Relaxed structures from a DFT study of interstitial C in InP (F-43m)

They can include metastable forms and reference structures, such as a clean host or a free molecule. Learned potentials proposed many of the starting structures, and made any amorphous part.

A periodic cell (CIn27P27, atomic moments summing to 1 μB), relaxed in r2SCAN+rVV10 with forces of up to 0.38 eV/Å left:
55
Lattice="-8.8286 0 8.8286 0 8.8286 8.8286 -8.8286 8.8286 0" pbc="T T T"
In -6.02 6.01 0.087
In -3.271 3.283 0.395
In -5.894 2.949 3.007
In -8.852 5.89 2.975
In -2.948 5.906 3.015
In -11.72 8.796 2.993
In -5.885 8.844 2.981
In -8.779 11.722 2.998
P -7.335 7.326 4.441
P -4.385 4.383 4.469
P -10.256 10.258 4.47
In -5.865 5.868 5.924
In -14.61 8.74 5.905
In -8.787 8.784 5.936
In -11.733 11.738 5.931
In -8.74 14.622 5.902
In -11.704 5.769 5.972
In -5.777 11.706 5.964
P -7.327 4.316 7.371
P -10.253 7.297 7.405
P -4.314 7.325 7.371
P -13.196 10.245 7.396
P -7.307 10.253 7.402
P -10.246 13.198 7.393
In -8.787 5.811 8.838
In -5.81 8.788 8.83
In -11.73 8.782 8.871
In -14.667 11.73 8.873
In -8.782 11.732 8.869
In -11.72 14.673 8.873
P -7.254 7.253 10.284
P -10.237 10.234 10.334
P -16.212 10.262 10.277
P -13.159 13.161 10.335
P -10.266 16.224 10.272
P -10.249 4.44 10.429
P -13.243 7.357 10.356
P -4.439 10.256 10.412
P -7.368 13.238 10.36
In -8.731 8.737 11.725
In -11.698 11.707 11.837
In -14.63 14.643 11.802
P -10.168 7.257 13.219
P -7.243 10.165 13.216
P -13.156 10.207 13.301
P -10.2 13.147 13.312
P -16.086 13.154 13.28
P -13.141 16.085 13.281
In -11.549 8.707 14.727
In -8.683 11.548 14.72
C -9.979 9.975 15.89
P -11.157 11.226 15.91
P -16.213 16.213 16.171
P -13.407 13.397 16.288
In -8.905 8.913 17.502

A periodic cell (CIn27P27, charge -1, atomic moments summing to 0.5 μB), relaxed in r2SCAN+rVV10 with forces of up to 0.43 eV/Å left:
55
Lattice="-8.8286 0 8.8286 0 8.8286 8.8286 -8.8286 8.8286 0" pbc="T T T"
In -9.031 8.895 0.282
In -5.913 8.785 2.905
In -3.013 0.125 3.034
In -2.914 5.83 2.96
P -4.445 4.386 4.435
P -7.407 7.33 4.412
P -10.288 10.329 4.429
In -5.935 5.866 5.88
In -8.901 8.798 5.896
In -3.013 8.895 5.905
In -11.811 11.718 5.883
In -0.044 6.019 5.975
P -4.444 7.339 7.34
P -13.243 10.145 7.31
P -7.386 10.328 7.279
P -10.287 13.195 7.312
P -7.373 4.349 7.352
P -10.322 7.253 7.353
In -14.784 11.568 8.729
In -2.929 5.862 8.757
In -11.784 8.725 8.839
In -5.891 8.896 8.751
In -8.845 11.722 8.825
In -5.911 14.659 8.816
In -11.755 3.035 8.919
In -8.869 5.797 8.863
P -13.15 12.972 10.049
P -7.342 7.362 10.189
P -13.254 7.269 10.318
P -10.265 10.18 10.286
P -4.46 10.326 10.305
P -7.402 13.195 10.319
P -16.232 10.334 10.391
P -10.481 16.125 10.43
P -10.167 4.322 10.483
In -5.781 5.714 11.292
In -11.754 11.664 11.743
In -8.782 8.747 11.8
In -5.936 11.75 11.81
In -8.878 14.676 11.781
In -17.269 11.964 12.242
P -12.989 15.791 12.896
P -13.32 10.31 13.214
P -10.262 13.088 13.225
P -10.359 7.388 13.271
P -7.355 10.224 13.293
P -15.425 14.402 13.703
C -14.407 15.815 13.954
In -14.971 11.896 14.436
In -8.842 11.672 14.748
In -11.716 14.519 14.739
In -15.003 17.593 15.005
P -13.299 13.142 16.174
P -10.359 10.293 16.263
P -16.435 16.219 16.55

A periodic cell (CIn27P27, charge +1, atomic moments summing to 0.5 μB), relaxed in r2SCAN+rVV10 with forces of up to 0.30 eV/Å left:
55
Lattice="-8.8286 0 8.8286 0 8.8286 8.8286 -8.8286 8.8286 0" pbc="T T T"
In -5.935 5.93 0.045
In -3.131 3.21 0.317
In -8.784 5.931 2.9
In -5.865 2.928 2.97
In -2.934 5.883 3
In -11.724 8.793 3.004
In -5.861 8.823 2.969
In -8.768 11.703 3.003
P -7.318 7.328 4.433
P -4.38 4.369 4.45
P -10.258 10.254 4.466
In -8.517 3.201 5.704
In -11.727 5.856 5.932
In -5.829 5.883 5.898
In -2.874 8.589 5.948
In -14.652 8.792 5.933
In -8.788 8.782 5.923
In -11.734 11.733 5.924
In -5.823 11.678 5.93
In -8.766 14.621 5.918
P -7.25 4.426 7.449
P -10.26 7.314 7.399
P -4.395 7.264 7.446
P -7.323 10.244 7.4
P -13.192 10.252 7.4
P -10.262 13.186 7.398
In -0.06 8.803 8.767
In -8.786 5.888 8.874
In -11.738 8.779 8.872
In -5.86 8.791 8.861
In -14.66 11.701 8.887
In -8.795 11.723 8.863
In -11.744 14.62 8.891
P -13.229 7.325 10.34
P -16.208 10.239 10.281
P -10.258 10.244 10.333
P -7.338 13.213 10.323
P -10.307 16.173 10.296
P -10.21 4.426 10.412
P -7.292 7.309 10.361
P -4.388 10.25 10.359
P -13.198 13.155 10.371
In -8.796 8.789 11.791
In -11.726 11.68 11.832
In -14.663 14.651 11.822
P -10.261 13.275 13.189
P -10.207 7.26 13.258
P -13.155 10.183 13.329
P -7.303 10.246 13.271
P -16.113 13.158 13.291
P -13.202 16.138 13.284
P -10.774 11.251 15.719
C -10.302 9.728 16.169
P -13.302 13.279 16.227
P -16.19 16.175 16.18

A periodic cell (CIn27P27, charge +3, atomic moments summing to 0.5 μB), relaxed in r2SCAN+rVV10 with forces of up to 0.15 eV/Å left:
55
Lattice="-8.8286 0 8.8286 0 8.8286 8.8286 -8.8286 8.8286 0" pbc="T T T"
In -5.969 5.985 0.018
In -0.096 0.086 0.104
In -2.792 2.8 0.144
In -2.91 0.044 2.921
In -0.078 2.856 2.87
In -8.774 5.881 2.912
In -5.88 8.777 2.928
In -5.883 2.963 2.953
In -2.963 5.891 2.962
P -4.402 4.4 4.408
P -7.337 7.328 4.407
P -10.292 10.287 4.453
In -8.768 2.919 5.867
In -2.952 2.954 5.885
In -11.429 5.936 5.923
In -5.869 5.867 5.867
In -8.797 8.79 5.857
In -2.93 8.77 5.873
In -5.948 11.431 5.936
In -5.97 0.031 5.971
In -0.017 5.975 5.962
P -7.327 4.385 7.334
P -4.398 7.322 7.337
P -13.211 10.263 7.332
P -10.261 13.213 7.323
P -10.225 7.434 7.448
P -7.443 10.212 7.444
In -5.868 2.91 8.773
In -8.779 5.85 8.777
In -2.903 5.873 8.77
In -5.85 8.789 8.786
In -11.774 8.871 8.877
In -8.862 11.781 8.869
P -7.445 7.439 10.218
P -13.205 13.206 10.215
P -10.279 4.468 10.303
P -13.22 7.334 10.28
P -16.14 10.311 10.321
P -10.343 10.35 10.346
P -4.453 10.283 10.297
P -7.323 13.221 10.269
P -10.329 16.143 10.33
In -5.92 5.938 11.419
In -8.872 8.873 11.773
In -11.818 11.816 11.817
P -10.273 7.333 13.217
P -13.222 10.23 13.223
P -7.327 10.268 13.212
P -10.22 13.209 13.211
P -15.726 13.514 13.527
P -13.515 15.731 13.515
C -14.293 14.301 14.285
P -13.544 13.518 15.722
P -10.311 10.302 16.132
P -16.284 16.282 16.279
